Calculated properties

- Si2CGe in P3m1: DFT (PBE) a-axis length 3.462 Å, unit-cell edge length c 5.954 Å
- zinc tin trioxide (ZnSnO₃) in C2/m, (001) facet, 7.5 Å film: DFT (PBEsol) E_surf 0.9 J/m^2
- Sr3P4 in Fdd2: PET-OMat-S (machine-learned potential) volume 26 Å3/atom [observed: volume 25.90 Å³/atom (diffraction)]
- HfZr4Ta2N7 in C2/m: PET-MAD-S 1.6 (machine-learned potential) enthalpy of formation -1.7 eV per atom
- PtSe₃TeTi in Cm: rev-vdW-DF2 calculated band-gap energy 0.0 eV
- CoGeNiSi, slab model of the (001) surface, about 9 Å thick (on the ordered crystal's own axes), with Pt for the outermost Co: DFT (PBEsol) electron work function 4.7 eV
- In2AlP3 in P-3m1, (10-10) surface, 13.2 Å film: DFT (r2SCAN) (remark: doubtful: it includes the strain energy of another functional's geometry) E_surf 0.6 J/m^2
- As₄S₃Se₃ in Cm: PET-OMat-S+D3(BJ) (machine-learned potential) Voigt–Reuss–Hill shear modulus 20.29 GPa, modulus of elasticity (Hill average) 49.78 GPa, VRH Poisson's ratio 0.227
- C₃NbTa₃ in R3m, P_C center (site 2 of 3), 1 in 12: MS2 DOS near EF (about ±0.4 eV) 0.361 states/eV per atom
- cubic sodium tetraselenoantimonate(001), 18.5 Å film: revPBE+D3(BJ) EA 4.6 eV
- GaGe₂SbTe₅ in P3m1, Si_Sb center, 1 in 4: MACE-MPA-0 (machine-learned potential) (remark: doubtful: it includes the strain energy of another functional's geometry) ΔE_sub 0.6 eV
- antimony(III) selenide (Sb₂Se₃) in Pnma, atomically thin sheet, 1 layer: DFT-LDA valence band maximum below the vacuum level 5.4 eV [observed: Sb2Se3 (orthorhombic, Pbnm setting, Pnma): ionisation energy 5.13 eV ((100) face, XPS valence band edge and secondary electron cut-off)]
- diiron silicide (Fe₂Si) in I4/mmm, (001) facet, 4.4 Å film: DFT (r2SCAN) (remark: doubtful: it includes the strain energy of another functional's geometry) E_surf 2.4 J/m^2
- ferroelectric sodium nitrite(010), 5.4 Å film: DFT (r2SCAN) average nearest-neighbor distance ⟨dNN⟩ 1.518 Å, height difference between the highest and lowest nuclei in the film 4.810 Å, shortest nearest-neighbor distance 1.237 Å
- K3Mo2O7I in P63/mmc: WC (remark: doubtful: it includes the strain energy of another functional's geometry) enthalpy of formation -2.0 eV per atom
- AsCa₄In₄Sb₃ in R3m: PET-OMAD-S (machine-learned potential) bulk modulus B 39 GPa
- MoS₄Zr in P6̄m2, S_Mo[0] center, 24-atom cell, from the pure elements: PET-OMAD-S (machine-learned potential) (remark: doubtful: it includes the strain energy of another functional's geometry) defect formation enthalpy ΔHf 4.8 eV
- L12 Co₃W, Bᵢ[0] center, 32-atom cell: PBE+rVV10L DOS near EF (about ±0.4 eV) 0.779 states/eV per atom, degree of spin polarisation around EF -7.18 %, total spin moment per cell 3.691 Bohr magnetons, largest local spin magnetic moment μ_spin 0.260 Bohr magnetons
- Tl2ZnICl3 in P21: DFT (PBE) (remark: doubtful) electron effective mass 0.89 m0
- BrClIn₂ in Amm2: rev-vdW-DF2 electron effective mass 0.24 m0
- E-phase NiSiTi(001), 7.0 Å film: DFT (PBE) electron work function 3.9 eV
- 2H-tungsten(IV) selenide, Hᵢ[0] center, under +0.8% of biaxial strain in the (0001) plane, 24-atom cell: DFT (PBE) calculated largest Eg near the Fermi energy 0.537 eV, calculated E_gap (HOMO-LUMO) 0.000 eV [observed: WSe2 (P63/mmc): band gap 1.2 eV (n-type)]
- CoCuGa3 in P3m1, Ir substituting for Co, 1 in 6: DFT (PBE) ΔE_sub -0.4 eV
- FeHfPb in P6̄2m: DFT (PBE) (remark: doubtful: it includes the strain energy of another functional's geometry) enthalpy of formation 0.2 eV per atom
- C₂MoTi in R3̄m, Cl_C center, 1 in 14: DFT-LDA DOS near EF (about ±0.4 eV) 0.411 states/eV per atom
- Co2GeSi in C2/m, (100) surface, 5.8 Å film: DFT (PBEsol) (remark: doubtful: it includes the strain energy of another functional's geometry) E_surf 2.0 J/m^2
- GeSb₄Se₈Sn in Cm: PBE+D3(BJ) average layer-to-layer distance 12.94 Å
- tetragonal iron monotelluride, atomically thin sheet, 1 layer: r2SCAN+rVV10 DOS near EF (about ±0.2 eV) 0.538 states/eV per atom, degree of spin polarisation around EF 49.95 %, largest local spin magnetic moment μ_spin 2.590 Bohr magnetons
- MnP-type PdSi in Pnma, (010) surface, 5.2 Å film: DFT (PBE) DOS near EF (about ±0.2 eV) 0.387 states/eV per atom
- InN₆Sc₅ in Cmmm: DFT (PBE) Voigt–Reuss–Hill shear modulus 136.9 GPa, modulus of elasticity (Hill average) 331.7 GPa
- Ag₂InSn in P4/mmm, Al_Sn center, 25% Al: DFT (r2SCAN) DOS near EF (about ±0.4 eV) 0.325 states/eV per atom
- CaGeHNi(100) in P4/nmm, 7.9 Å film: DFT (PBEsol) electron work function 3.3 eV